Crystal & Symmetry & measured & Theory & Volume [Å³/atom] \\
\hline
NiS & F$\bar{4}$3m & NiS (R3m): volume 14.02 Å³/atom (diffraction) & r2SCAN+rVV10 & 15.5 \\
CaSn2Se4F2 & Aea2 & - & r²SCAN & 22.8 \\